Calculated properties

At the r²SCAN+rVV10 level, Cr2GeTe3 in No. 194 shows a cell volume per atom of 24 Å³/atom.
At the DFT-r2SCAN level, WMoFe2 in R3m shows a cell volume per atom of 13 Å³/atom.
According to r²SCAN+D4, C26H26O2N10S14 in No. 2 has a cell volume per atom of 12 Å³/atom.
According to DFT-r2SCAN, ScY3Si3 in No. 62 has a cell volume per atom of 22 Å³/atom.
At the DFT-HSE06 level, LiLa2MoO6 in P21/c shows a cell volume per atom of 13 Å³/atom. In experiments on LiLa2MoO6 (P21/c), the volume is 12.54 Å³/atom (295 K, diffraction).
At the r²SCAN+U level, GaCoGeO5 in No. 2 shows a cell volume per atom of 10 Å³/atom.
At the r²SCAN+U level, CoF2 in No. 61 shows a cell volume per atom of 12 Å³/atom. Experiment gives CoF2 (P42/mnm) a volume of 11.68 Å³/atom (diffraction).
At the DFT-r2SCAN level, Ni4Sr8O15 in No. 12 shows a cell volume per atom of 13 Å³/atom.